First-principles data

nickel germanide (space group P2_13, cubic) / LDA / mean atomic volume: 12 Å³ per atom; vs experimental value: NiGe (Pnma): volume 13.40 Å³/atom (diffraction)
VTaSr3O8 (space group R3m, rhombohedral) / HSE06 / mean atomic volume: 15 Å³ per atom
RbAsS2 (space group Cc, monoclinic), under biaxial strain of -1% in the (010) plane / LDA / mean atomic volume: 29 Å³ per atom
AlZnMgCuTe4 (space group I-4, tetragonal) / r²SCAN / mean atomic volume: 29 Å³ per atom
GaAgGeSe4 (space group I-4, tetragonal) / WC / mean atomic volume: 24 Å³ per atom
MgCd2S2Se (space group I-4m2) / PET-OMAD-S (machine-learned potential) / mean atomic volume: 25 Å³ per atom
AlGa4P4As (space group I-4m2, tetragonal) / HISS+SOC / mean atomic volume: 21 Å³ per atom
GaAlN2 (space group Cmmm, orthorhombic) / LDA / mean atomic volume: 11 Å³ per atom